formula, space group, system, method, remark, result, measured
AcAuTeO6, P312, -, PBEsol+SOC, "doubtful: a missing or small moment may come from starting with too little spin, or none", electronic density of states near the Fermi level (within about 0.2 eV) 0.871 states/eV per atom, -
Bi2LaGaO6, R3, on the lattice of Bi2LaAlO6, r²SCAN, -, 50th-percentile optical transition energy 6.591 eV, -
NaLiZnS2, P3m1, "+1.5% equibiaxial strain in (0001), other strain components zero", HSE06, -, CBM effective mass 0.23 m₀, -
LaTaP2, R-3m, -, r²SCAN, -, second-order elastic constant C13 92.68 GPa; second-order elastic constant C33 202.5 GPa; second-order elastic constant C44 102.6 GPa; Poisson's ratio (Hill) 0.263; aggregate compressional wave velocity V_P 5.295 km/s; transverse elastic wave velocity in the polycrystal 3.004 km/s, -
B1 ZnS, -, R-3m symmetry prior to optimization, r²SCAN, -, E − E_WZ 311.6 meV per atom, -
MnFeHfGe2, I-4m2, -, PET-OMat-S (machine-learned potential), -, frequency of the lowest Γ-point optical mode (negative values denote imaginary frequencies) 91.59 cm^-1, -
AgAlTe2, Amm2, -, PBEsol, -, electronic density of states near the Fermi level (within about 0.4 eV) 0.182 states/eV per atom; Hill shear modulus 12.46 GPa; E_VRH 34.33 GPa; Poisson's ratio (Hill) 0.378; aggregate compressional wave velocity V_P 3.447 km/s; transverse elastic wave velocity in the polycrystal 1.528 km/s, -
Ir7Hg, Fm-3m, "(111) biaxial strain, ε = -0.5%", MS2, -, volume per atom 14.5 A^3/atom, -
BaIrPtO6, P312, -0.5% biaxial strain in the (0001) plane, r²SCAN+SOC, -, largest on-site spin moment 1.179 μB; maximum magnitude of the site-projected orbital moment 0.038 μB, -
Cu2MnI4, Fmm2, -, HSE06, -, calculated band gap E_g 3.25 eV, -
Sn7Si2C, R3m, -, r²SCAN, -, volume per atom 28.7 A^3/atom, -
W4IrPt3, Fmm2, uniaxial [010] strain of +1.6%, TPSS, -, electronic density of states near the Fermi level (within about 0.2 eV) 0.579 states/eV per atom, -
BaPb3S4, P4/mmm, -, AM05, -, CBM effective mass 0.18 m₀, -
Cr3Si-type Nb3Si, -, uniaxial [001] strain of +0.8%, sX-LDA, -, calculated band gap E_g 0.00 eV, "unstrained Nb3Si (Pm-3n): band gap 0 eV (a metal, no gap)"
CoCu, Amm2, -, MEAM (force field), without LO-TO splitting, highest optical phonon frequency at Γ 255 cm^-1, -
Ni3P, I-4, -2.4% uniaxial strain along [001], r²SCAN, -, strain averaged over the two transverse directions 0.967 %, -